PBEsol run on InB3P2As2 (Cm, no. 8) finished: lowest Γ-point phonon frequency excluding acoustic modes (imaginary reported as negative) = 56.48 cm⁻¹
PET-MAD-S 1.6+D3(BJ) (machine-learned potential) run on ScInN2 (R3m, no. 160), -0.5% biaxial strain in the (0001) plane finished: lowest Γ-point phonon frequency excluding acoustic modes (imaginary reported as negative) = 103.7 cm⁻¹, directionally averaged lattice thermal conductivity κL at 300 K = 64.63 W m⁻¹ K⁻¹, lattice thermal conductivity κ⊥ (normal to c) at 300 K = 75.09 W m⁻¹ K⁻¹, lattice contribution to the c-axis thermal conductivity at 300 K = 43.71 W m⁻¹ K⁻¹, average κL at 300 K (isotopically pure) = 64.95 W m⁻¹ K⁻¹
r2SCAN run on B2 TiCo (Pm-3m), +3% biaxial strain in the (110) plane, other dimensions held finished: lowest Γ-point phonon frequency excluding acoustic modes (imaginary reported as negative) = 211.3 cm⁻¹
HSE06 run on LaCu4In (Cmmm, no. 65) finished: lowest Γ-point phonon frequency excluding acoustic modes (imaginary reported as negative) = 66.78 cm⁻¹
HSE06 run on Ba2OsBiO6 (R-3, no. 148) (remark: not the ground state) finished: lowest Γ-point phonon frequency excluding acoustic modes (imaginary reported as negative) = 33.01 cm⁻¹
vdW-DF2 run on SnSe2 (I-42d, no. 122) (remark: doubtful: it relaxed to a cell whose proportions differ from the given one's by over 8%) finished: lowest Γ-point phonon frequency excluding acoustic modes (imaginary reported as negative) = 28.16 cm⁻¹
PBEsol run on MgZnSe2 (R-3m, no. 166), -1% biaxial strain in the (0001) plane finished: lowest Γ-point phonon frequency excluding acoustic modes (imaginary reported as negative) = 64.08 cm⁻¹
r2SCAN run on hexagonal PdTe, +2.4% biaxial strain in the (10-10) plane finished: lowest Γ-point phonon frequency excluding acoustic modes (imaginary reported as negative) = 67.91 cm⁻¹, electron-phonon interaction constant lambda = 0.754, conduction-electron mean free path at 300 K = 4.480 nm [lab value: unstrained PdTe (P63/mmc): electron–phonon coupling constant 0.7 (polycrystal, by McMillan's formula, McMillan formula from Tc and a Debye temperature of 200 K)]